{"formula": "NbW3C2N2", "sg": "Pmm2", "case": "+1% biaxial strain in the (001) plane", "xc": "DFT (r2SCAN)", "volume [Å³ per atom]": 10.7}
{"formula": "orthorhombic HfTiN (hafnium titanium nitride)", "sg": "Cmmm, #65", "case": "(010)-plane biaxial strain: -1%", "xc": "PET-OMat-S (machine-learned potential)", "volume [Å³ per atom]": 13.8}
{"formula": "orthorhombic SrSnO3 (strontium tin oxide)", "sg": "Imma, #74", "case": "(001)-plane biaxial strain: -4.5%", "xc": "DFT (PBEsol)", "remark": "without LO-TO splitting", "highest zone-center phonon [cm⁻¹]": 793}
{"formula": "cubic KMo2O4 (potassium molybdenum oxide)", "sg": "Fd-3m, #227", "xc": "DFT (PBE)", "remark": "not the ground state", "magnetic moment [μB per atom]": 0.67}
{"formula": "BiPS4", "sg": "I-4", "xc": "DFT (PBEsol)", "remark": "doubtful", "hole mass (harmonic mean over directions) [m_e]": 0.689}
{"formula": "CoNiF4", "sg": "Cmmm", "case": "+2.4% shear strain between [001] and [010]", "xc": "DFT (PBE)", "magnetic moment [μB per atom]": 0.17}
{"formula": "monoclinic HfPtS4 (hafnium platinum sulfide)", "sg": "P2/m, #10", "case": "(100)-plane biaxial strain: -1.2%", "xc": "LDA (VWN)", "calculated smallest direct gap [eV]": 0.759}
{"formula": "hexagonal intermetallic AgAl4", "sg": "P-6m2, #187", "case": "(11-20)-plane biaxial strain: +2%", "xc": "revPBE", "density of states within about 0.2 eV of the Fermi level [states/eV per atom]": 0.359}
{"formula": "Ge2STe", "sg": "Pm", "case": "-0.8% biaxial strain in the (001) plane", "xc": "DFT (PBE)", "remark": "without LO-TO splitting", "highest zone-center phonon [cm⁻¹]": 252}
{"formula": "tetragonal intermetallic TiCuAl2", "sg": "P4/mmm, #123", "xc": "SevenNet-0 (machine-learned potential)", "shear modulus (Hill average) [GPa]": 39.39, "Young's modulus (Hill average) [GPa]": 106.6, "elastic constant C11 [GPa]": 157.9, "elastic constant C12 [GPa]": 97.19, "elastic constant C13 [GPa]": 101.8, "elastic constant C33 [GPa]": 171.4}
{"formula": "rhombohedral Li2TaNbO6 (lithium tantalum niobium oxide)", "sg": "R-3, #148", "case": "uniaxial ε_[1-100] = +2%, ε⊥ = 0", "xc": "PW91", "energy relative to the unstrained cell [meV/atom]": 3.408, "uniaxial stress, positive in tension [GPa]": 4.878}
{"formula": "Mn3PtAs", "sg": "P-4m2", "xc": "DFT (r2SCAN)", "remark": "doubtful: two programs disagree under PBEsol", "largest spin moment on one atom [μB]": 4.111}
{"formula": "HfTiO4", "sg": "Pc", "case": "-0.5% biaxial strain in the (001) plane", "xc": "DFT (PBE)", "energy relative to the unstrained cell [meV/atom]": 0.647, "mean in-plane stress, positive in tension [GPa]": -1.638}
{"formula": "orthorhombic VNbO4 (vanadium niobium oxide)", "sg": "Cmmm, #65", "case": "(001)-plane biaxial strain: +2.4%", "xc": "DFT (PBEsol)", "lattice constant a [Å]": 6.726, "lattice constant b [Å]": 6.820, "lattice constant c [Å]": 2.895, "density [g/cm³]": 5.199, "mean distance to the nearest neighbour [Å]": 1.988, "shortest distance from Nb to its first shell of neighbours [Å]": 2.012}
{"formula": "tetrataenite (NiFe)", "xc": "DFT (PBEsol)", "elastic constant C12 [GPa]": 45.37, "elastic constant C13 [GPa]": 163.9, "elastic constant C33 [GPa]": 337.0, "elastic constant C44 [GPa]": 143.2, "largest spin moment on one atom [μB]": 2.533, "Poisson's ratio (Hill average)": 0.288, "experiment": "Fe0.5Ni0.5 (alloy, Fm-3m): ordered moment = 2.6 μB (for Fe, neutron diffraction and magnetometry)"}
{"formula": "Ni8CO", "sg": "P4/mmm", "case": "spins ferromagnetic", "xc": "DFT (r2SCAN)", "remark": "doubtful", "volume [Å³ per atom]": 10.3}
{"formula": "hexagonal Cl1 Li1 N1 Nb1", "sg": "P-6m2, #187", "xc": "PBE+D3(BJ)", "calculated band gap [eV]": 0.00}
{"formula": "tetragonal intermetallic MnRu3", "sg": "P4/mmm, #123", "case": "with the lattice vectors of MnFe3", "xc": "DFT (PBEsol)", "mean distance to the nearest neighbour [Å]": 2.369, "mean distance from the Ru site to its 8 nearest neighbours [Å]": 2.437}
{"formula": "monoclinic As6 Ga1 In7 Sb2", "sg": "Pm, #6", "case": "(100)-plane biaxial strain: +0.8%", "xc": "DFT (PBEsol)", "longest distance from As to its first shell of neighbours [Å]": 2.684, "strain normal to the (100) plane [%]": -0.595}
{"formula": "cubic intermetallic Li2AuGa", "sg": "F-43m, #216", "xc": "DFT (r2SCAN)", "lattice constant a [Å]": 6.172, "density [g/cm³]": 7.927, "mean distance to the nearest neighbour [Å]": 2.672, "shortest distance from Ga to its first shell of neighbours [Å]": 2.672, "longest distance from Ga to its first shell of neighbours [Å]": 2.672, "experiment": "a = 6.188 Å"}
{"formula": "tetragonal Nb3Mn4RuC2 (niobium manganese ruthenium carbide)", "sg": "P4/mbm, #127", "xc": "DFT (PBE)", "lattice constant a [Å]": 9.046, "lattice constant c [Å]": 2.924}
{"formula": "orthorhombic Ge2 Pd1 Pt5 Si1", "sg": "Amm2, #38", "xc": "DFT (r2SCAN)", "remark": "doubtful: it includes the strain energy of another functional's geometry", "formation energy [eV per atom]": -0.52}
{"formula": "tetragonal H2 Li5 P1", "sg": "P4/mmm, #123", "xc": "PBE+D3", "calculated band gap [eV]": 0.84}
{"formula": "CdMnCl4 (cadmium manganese chloride)", "case": "two-dimensional (2D) nanosheet, uniaxial strain εyy = +2%, y in-plane and ⊥ shortest lattice vector", "xc": "DFT (PBEsol)", "electron affinity [eV]": 4.41}